DFT results

At the GFN1-xTB (tight binding) level, SnGeSi (space group Pmm2) (-0.75% uniaxial strain along [001]) shows an E_strain of 0.178 meV atom⁻¹ and a uniaxial stress (tension positive) of -0.355 GPa.

At the r²SCAN+D4 level, MgZnCl4 (space group C2/m) (+1.6% biaxial strain in the (100) plane) shows a calculated direct band gap of 5.003 eV.

At the PBE+U level, Na2MnInF7 (space group Ima2) shows a max. atomic spin moment m_s of 4.660 Bohr magnetons.

At the GGA-PBE level, rutile ZnF2 shows a calculated energy band gap of 3.5 eV. As measured, it has a band gap of 7.0 eV.

At the MACE-MPA-0+D3(BJ) (machine-learned potential) level, La2Cl3I3 (space group Amm2) (+1.5% uniaxial strain along [100]) shows a volume per atom of 32 Å^3/atom.

At the GGA-PBE level, CaMgS2 (space group R-3m) shows a volume per atom of 21 Å^3/atom.

According to GGA-PBEsol, RuTiCN (space group P63mc) (at 2 GPa) has an electronic density of states near the Fermi level (within about 0.2 eV) of 0.448 states/eV per atom.

According to PET-MAD-S 1.6 (machine-learned potential), ZnPbSSe (space group R3m) has a formation energy per atom of -0.6 eV/atom.

According to GGA-PBE, Sr2TiNbO6 (space group P4/mmm) has a D_calc of 5.321 g/cm^3, a ⟨d_NN⟩ of 2.149 angstrom, a cell length a of 4.006 angstrom, a length of lattice vector c of 8.013 angstrom and a mean bond length between the Ti site and its 5 nearest neighbours of 2.000 angstrom.

According to r²SCAN, MnPdPt3Ni3 (space group P4mm) has an electronic density of states near the Fermi level (within about 0.2 eV) of 0.771 states/eV per atom, a spin polarization near the Fermi level of -38.47 % and a max. atomic spin moment m_s of 3.761 Bohr magnetons.

According to SevenNet-l3i5 (machine-learned potential), Na2KSe3 (space group Amm2) has a volume per atom of 30 Å^3/atom.

At the GGA-PBE level, Al3PN2 (space group Cmc21) (-4.5% uniaxial strain along [001]) shows a maximum first-shell bond length around nitrogen of 1.961 angstrom and a mean lateral strain ε_lat of 1.085 %.

According to GGA-PBE, Al3P2As (space group P3m1) (+1% uniaxial strain along [0001], other dimensions held) has a calculated energy band gap of 1.6 eV.

According to PET-OMAD-S (machine-learned potential), Ag11CuSn4 (space group Fmm2) (-1.5% biaxial strain in the (010) plane) has a volume per atom of 18 Å^3/atom.

At the GGA-PBE level, CoPd3 (space group Pm-3m) shows an incompressibility of 171 GPa.

At the GGA-PBE level, an ultrathin sheet of NbSnS4 shows an electronic density of states near the Fermi level (within about 0.2 eV) of 0.473 states/eV per atom.

At the r²SCAN+rVV10 level, TaTiSi2 (space group Cmmm) shows an electronic density of states near the Fermi level (within about 0.2 eV) of 0.474 states/eV per atom.

According to PBE+D3(BJ), Bi3SbTe6 (space group R3m) (+0.5% biaxial strain in the (001) plane) has a volume per atom of 33 Å^3/atom.

According to DFT-LDA, W2Mo2Se7Te (space group Pm) has a calculated direct band gap of 0.997 eV.

At the r²SCAN level, CaInAs (space group P63/mmc) (on the lattice of CaAgAs) (remark: doubtful) shows an electronic density of states near the Fermi level (within about 0.2 eV) of 0.449 states/eV per atom.

At the GGA-PBEsol level, MgZnO2 (space group Cm) (-1.5% biaxial strain in the (001) plane) shows a maximum first-shell bond length around oxygen of 1.988 angstrom and a strain component in the direction normal to (001) of 1.610 %.

According to rev-vdW-DF2, YGe2SbTe5 (space group P3m1) has a D_calc of 6.057 g/cm^3, a ⟨d_NN⟩ of 2.980 angstrom, a cell length a of 4.276 angstrom, a length of lattice vector c of 17.21 angstrom and a mean bond length between the Y site and its 6 nearest neighbours of 3.071 angstrom.

According to r²SCAN, Ga5In3N8 (space group P3m1) has a volume per atom of 13 Å^3/atom.

At the r²SCAN level, TaNb2N3 (space group P-3m1) (at 10 GPa) shows a volumetric strain of -2.823 %.

At the GGA-PBEsol level, Hf3CN2 (space group C2/m) (C2/m order with 44% unlike pairs) shows a volume per atom of 12 Å^3/atom.

At the Stillinger-Weber (force field) level, CdHgTe2 (space group P3m1) shows an incompressibility of 42 GPa.

According to GGA-PBE, Ce4AuAgCu2 (space group Pmmm) has an electronic density of states near the Fermi level (within about 0.2 eV) of 2.375 states/eV per atom.

According to GGA-PBEsol, cubic SrZrO3 has a relative total energy (Pnma phase taken as zero) of 54.75 meV atom⁻¹.

At the r²SCAN level, Ti3Mn3InBi (space group Amm2) (remark: doubtful) shows an electronic density of states near the Fermi level (within about 0.2 eV) of 0.764 states/eV per atom, a spin polarization near the Fermi level of -2.46 % and a max. atomic spin moment m_s of 3.322 Bohr magnetons.

According to PBE+U, CoTiVO4 (space group Imma) has a magnetic moment of 0.0 μ_B/atom.

At the GGA-PBE level, ScLa2InO6 (space group R3) shows a D_calc of 6.202 g/cm^3, a ⟨d_NN⟩ of 2.178 angstrom, a cell length a of 5.847 angstrom, a length of lattice vector c of 14.47 angstrom and a mean bond length between the La site and its 6 nearest neighbours of 2.494 angstrom.

At the mBJ level, Ga4PAs3 (space group I-42m) shows a calculated direct band gap of 1.873 eV. Measurements on Ga4PAs3 (alloy, F-43m) find a band gap of 1.72 eV (film, photoluminescence).